DFT results

| Formula | Space group | observed | Method | Computed band gap [eV] |
|---|---|---|---|---|
| Hf2ZrNi4Bi2Sb2 | I-42m | - | HSE06 | 0.81 |
| CaEuReH6 | F-43m | - | HSE06 | 0.79 |
| MnGeAsO | P4/nmm | - | HSE06 | 0.00 |
| TlLu2F7 | Cmmm | - | HSE06 | 6.52 |
| Na2AuSb | Cmcm | - | HSE06 | 0.66 |
| Cs2NbI4F2 | I4/mmm | - | HSE06 | 2.70 |
| SrSe2F10 | C2/c | - | r2SCAN+rVV10 | 5.24 |
| Ba2AgZn2Al | Ibam | - | r2SCAN | 0.00 |
| Li5AlSi2O8 | C2 | - | HSE06 | 6.59 |
| Sc3MnIr4 | P4/mmm | - | r2SCAN | 0.00 |
| cubic TlMnCl3 | - | - | r2SCAN+U+rVV10 | 4.18 |
| Ca3Ta4O12F2 | R-3m | - | HSE06 | 5.09 |
| Mg14ZnCoO16 | Pmmm | - | HSE06 | 4.57 |
| K2AuP | Cmcm | - | HSE06 | 1.49 |
| orthorhombic BiCrO3 | - | BiCrO3 (monoclinic distorted perovskite, C2/c): band gap = 1.4 eV (powder, soft X-ray emission and absorption) | HSE06 | 3.30 |
| Cs2TiTeS2 | Cmcm | - | HSE06 | 1.81 |